Computed values

Within GGA-PBEsol, trigonal SnGe$_2$STe$_2$ in #164 (at 3 GPa) is found to have a volume of 23.7 Å³/atom.
Within PET-MAD-S 1.6 (machine-learned potential), monoclinic Sr$_4$PBr$_5$ in #12 is found to have a volume of 35.8 Å³/atom.
Within GGA-PBEsol, tetragonal ZrPt$_5$Ag$_2$ in #139 is found to have a volume of 15.9 Å³/atom.
Mg4RhPd2Ag in R-3m was studied in PET-OMat-S (machine-learned potential), where its volume equals 16.4 Å³/atom.
monoclinic Ta$_3$Zr$_2$Fe$_2$ in #12 (-1.2% biaxial strain parallel to (001)) was studied in GGA-PBEsol, where its volume equals 16.8 Å³/atom.
hexagonal MoCo$_7$ in #187 was studied in r²SCAN (remark: doubtful), where its volume equals 11.1 Å³/atom.
triclinic ScPS$_2$Se$_2$ in #1 was studied in PET-OMat-S (machine-learned potential), where its volume equals 25.9 Å³/atom.
Within PET-OMAD-S (machine-learned potential), tetragonal Sr$_2$InAg$_4$Ga$_3$ in #115 is found to have a volume of 22.0 Å³/atom.
Within GGA-PBEsol, trigonal ZrCo$_2$Sb$_2$ in #164 (at 3 GPa) is found to have a volume of 17.4 Å³/atom.
Experiment gives Ga2S3 (Cc) a volume of 21.34 Å³/atom (294 K, diffraction). Within r²SCAN, hexagonal Ga2S3 in P61 is found to have a volume of 21.9 Å³/atom.
Ni4Ag3 in I4/mmm was studied in BEEF-vdW, where its volume equals 14.2 Å³/atom.
Measurements on unstrained LaAlO3 (R-3c) find a volume of 10.85 Å³/atom (diffraction). rhombohedral LaAlO$_3$ in #167 (-1% biaxial strain parallel to (10-10)) was studied in GGA-PBEsol, where its volume equals 10.7 Å³/atom.
Within GGA-PBEsol, tetragonal Pd$_2$InSn in #123 is found to have a volume of 18.3 Å³/atom.
In experiments on unstrained GaS (P63/mmc), the volume is 21.57 Å³/atom (diffraction). rhombohedral GaS in #166 (+2.4% strain applied along the [11-20] axis) was studied in DFT-LDA, where its volume equals 21.1 Å³/atom.
Within BEEF-vdW, monoclinic C$_2$As$_2$F$_{12}$N$_2$Te$_4$ in #14 is found to have a volume of 20.5 Å³/atom.
Within GGA-PBEsol, Pb2TaNbO7 in Amm2 is found to have a volume of 14.0 Å³/atom.
Within r²SCAN+rVV10, rhombohedral Ga$_3$B$_4$N$_4$P$_3$ in #160 (at 4.5 GPa) is found to have a volume of 10.8 Å³/atom.
Cd4MgBeSe4Te2 in Pmm2 (at 3 GPa) was studied in MACE-MPA-0 (machine-learned potential), where its volume equals 27.6 Å³/atom.
Within GGA-PBEsol, Cu3TeO3F3 in R3 is found to have a volume of 12.1 Å³/atom.
Within optB88-vdW, rhombohedral Co$_4$Pd in #166 (nonmagnetic calculation) is found to have a volume of 11.5 Å³/atom.
Experimentally, LaC2 (I4/mmm) has a volume of 16.95 Å³/atom (diffraction). Within r²SCAN, monoclinic LaC$_2$ in #12 is found to have a volume of 15.7 Å³/atom.
cubic LiCaH$_3$ in #221 was studied in PBEsol+D3(BJ), where its volume equals 8.6 Å³/atom.
As measured, unstrained Ba2LaRuO6 (P-1) has a volume of 15.59 Å³/atom (diffraction). Within r²SCAN, Ba2LaRuO6 in R-3 (+2% uniaxial deformation along [0001]) is found to have a volume of 15.8 Å³/atom.
rhombohedral Ti$_3$V$_3$MoCo in #148 was studied in HSE, where its volume equals 14.3 Å³/atom.
tetragonal FeNi$_4$Cd$_3$ in #123 was studied in GGA-PBEsol, where its volume equals 13.7 Å³/atom.
Within r²SCAN, Zn3Hg2S4Se in I-4m2 is found to have a volume of 22.6 Å³/atom.
rhombohedral Cs$_3$Rb$_2$AuSbAs in #160 was studied in PET-OMAD-S (machine-learned potential), where its volume equals 38.8 Å³/atom.
monoclinic B$_2$SbAs in #8 (Cm-ordered, unlike-pair fraction 56%) was studied in PET-MAD-S 1.6 (machine-learned potential), where its volume equals 15.8 Å³/atom.
Within DFT-LDA, trigonal Lu$_2$Pt$_3$PdGa$_2$ in #156 is found to have a volume of 17.2 Å³/atom.
monoclinic C$_2$H$_8$ZnN$_2$O$_4$Te$_2$ in #14 (at 8 GPa) was studied in rVV10 (remark: doubtful: the cell isn't fully relaxed), where its volume equals 10.7 Å³/atom.
Experimentally, unstrained U3Si (I4/mcm) has a volume of 19.77 Å³/atom (diffraction). tetragonal U$_3$Si in #140 (+1.6% biaxial strain parallel to (100)) was studied in PET-OMat-S (machine-learned potential), where its volume equals 19.5 Å³/atom.
trigonal CdSnBr$_6$ in #147 was studied in GGA-PBEsol, where its volume equals 31.6 Å³/atom.